Ba2Cu6As3 in P-62m, #189, (10-10) facet / r²SCAN / DFT-r2SCAN H2O adsorption energy: -0.97 eV / DFT-r2SCAN NH3 adsorption energy: -0.84 eV / E_ads(H2O) − E_ads(NH3) (r2SCAN): -0.127 eV
Mn2In2O7 in Fd-3m / r²SCAN / shear modulus of elasticity: 109 GPa / Young's modulus E: 281 GPa
CuBe2GaTe4 in I-42m, #121 / HSE06 / calculated lowest direct bandgap: 2.30 eV / calculated E_gap with SO coupling: 1.36 eV
AgCuZnSnTe4 in I-4, #82, neutral vacancy on the copper sublattice, copper chemical potential at its upper limit / r2SCAN+rVV10 / ΔE_f: 0.3 eV
Sm2C2Te in C2/c, #15 / r²SCAN / B_0: 76 GPa
BaMg2S3 in C2/m, #12, (11-1) facet / r2SCAN+rVV10 / surface energy σ: 0.6 J m⁻²
Ta2SiC in P63/mmc / r²SCAN / volume: 14 Å³/atom
GdTiO3 in Pnma / r²SCAN / elongation ratio of the Wulff shape: 1 / Wulff shape flatness: 1.02 / area fraction of the dominant facet family in the Wulff shape: 52 % / average surface energy of the equilibrium crystal shape: 1.391 J m⁻² / formation energy E_f of 5 nm NPs: -3.360 eV/atom / Wadell sphericity of the Wulff polyhedron: 0.94
Er3Cu3Sb4 in I-43d, #220 / HSE06+D3 (remark: 4f moments left out) / magnetic moment per atom: 0.0 μ_B/atom
CaLaFeVO6 in Pc, #7 / r²SCAN / theoretical density: 5.53 g cm⁻³ / formation energy with respect to competing phases: 30 meV per atom / cohesive energy per atom: 6.13 eV/atom / density of states at the Fermi level: 0.20 per eV per atom
HgZnGeS4 in I-4 / HSE06 / calculated lowest direct bandgap: 2.46 eV / calculated E_gap with SO coupling: 2.43 eV
CsScW2O8 in P-3m1, neutral W vacancy, W-rich / r²SCAN / ΔE_f: 12.8 eV
alpha″-cadmium arsenide / r2SCAN+rVV10 / volume: 26 Å³/atom; vs measured: Cd3As2 (I41/acd): volume 25.36 Å³/atom (100 K, diffraction)
BaBiHf7O16 in P1, #1, (2-12) facet / r²SCAN / surface energy σ: 0.9 J m⁻²
Na3CuO2 in Ibam, #72 / r²SCAN / shear modulus of elasticity: 32 GPa / Young's modulus E: 81 GPa
ZrCuSiAs in P4/nmm, #129, (001) facet, slab: large / BEEF-vdW, on RPBE's structures / BEEF-vdW oxygen adsorption energy E_ads: 0.21 eV
CuAl2-type diiron boride, (211) facet / r²SCAN / workfunction: 4.7 eV; vs measured: Fe2B (I4/mcm): work function 3.3 eV
Ta5N6 in P63/mcm / r²SCAN / B_0: 309 GPa; vs measured: bulk modulus 287 GPa (powder, synchrotron XRD in a diamond anvil cell to 41 GPa)
HfW7Si16O48 in C2 / r2SCAN+U / theoretical density: 5.00 g cm⁻³ / formation energy with respect to competing phases: 80 meV per atom
ScGa2 in Imma, #74 / r2SCAN+rVV10 / ΔH_f: -0.6 eV/atom
diindium pentatelluride(I) / r2SCAN+rVV10 / theoretical density: 5.87 g cm⁻³ / formation energy with respect to competing phases: -6 meV per atom / cohesive energy per atom: 2.85 eV/atom
wurtzite magnesium sulphide / r2SCAN+rVV10 / lowest hole effective mass in any crystal direction: 0.57 mₑ / highest hole effective mass in any crystal direction: 3.27 mₑ / magnitude of the exchange splitting of the valence band edge: 0.00 eV / energy separation between the highest and second-highest valence bands at the VBM k-point: 0.12 eV
CeNiRu2B2 in Cmmm, #65 / r²SCAN / shear modulus of elasticity: 119 GPa / Young's modulus E: 301 GPa
Cd2InBi5 in Cm, (110) surface / RPBE (remark: perhaps lowered by a distortion) / surface energy σ: 0.1 J m⁻²